Calculated properties

formula; space group; system; method; computed E_gap [eV]; experiment
B2 CsCl; -; +1.5% (001) biaxial strain; HSE06; 6.52; unstrained CsCl (Pm-3m): band gap = 8.2 eV
monoclinic Pb3SSeTe; Cm, no. 8; -; revTPSS; 0.57; -
2H-WSe2; -; -; LDA; 0.86; band gap = 1.3 eV (2H, time-resolved ARPES)
trigonal GaB5N5P; P3m1, no. 156; -1.2% (0001) biaxial strain; PBE; 0.00; -